Relaxed structures from a DFT study of Bi on Ti's site in BaTiO3 (P4mm)

They can include metastable forms and reference structures, such as a clean host or a free molecule. Learned potentials proposed many of the starting structures, and made any amorphous part.

A periodic cell (Ba12BiO36Ti11, charge -1), relaxed in DD-RSH-CAM:
60
Lattice="-3.972 -7.944 -4.1134 3.972 -7.944 4.1134 -7.944 3.972 4.1134" pbc="T T T"
Ti -6.038 -5.964 -2.2
O -1.989 -11.964 -1.984
O -2.006 -8.194 -1.982
O -7.98 -5.952 -1.993
O -4.222 -5.96 -1.956
Ba -7.945 -3.996 -0.091
Ba -4.028 -7.987 -0.006
Ba -3.999 -3.956 -0.019
O -2.024 -13.908 0.11
O -1.971 -9.964 0.143
O -5.949 -9.928 0.09
O -9.942 -6.022 0.106
O -5.913 -2.007 0.102
O -5.999 -5.953 0.156
O -1.987 -1.97 0.169
O -1.99 -5.981 0.262
Ti -2.038 -9.938 1.937
Ti -9.935 -6.032 1.92
Ti -5.984 -5.953 1.942
Ti -5.904 -1.984 1.91
Ti -6.025 -9.936 1.985
Ti -2.021 -5.954 2.039
Bi -9.945 -2.001 2.003
Ti -1.984 -1.978 1.978
O -2.026 -11.9 2.111
O 2.021 -11.682 2.147
O -7.942 -9.936 2.074
O -3.928 -9.918 2.062
O 0.019 -9.889 2.086
O -1.99 -7.964 2.145
O -5.954 -7.938 2.071
O 1.999 -7.91 2.13
O -7.939 -6.014 2.108
O -3.976 -5.99 2.138
O 0.01 -5.972 2.124
O -5.915 -4.008 2.089
O -2.003 -4.004 2.138
O -0.019 -2.055 2.092
O -7.711 -2.014 2.146
O -3.945 -2.021 2.119
O -5.917 -0.002 2.076
O -2.031 -0.027 2.106
O -5.944 -9.947 3.911
Ba -7.982 -7.936 4.036
Ba -3.982 -7.936 4.031
Ba -0.01 -7.952 4.07
Ba -7.948 -3.996 4.085
Ba -3.977 -3.96 4.074
Ba -0.038 -3.961 4.085
Ba -7.943 0.015 4.09
Ba -3.969 -0.024 4.065
O -1.989 -5.986 4.221
O -5.975 -5.916 4.223
O -5.953 -1.991 4.275
Ti -2.028 -5.968 6.045
Ti -6.019 -5.905 6.032
Ti -6.005 -1.993 6.063
O -3.921 -5.919 6.21
O -1.974 -3.997 6.169
Ba -4.003 -4.005 8.152
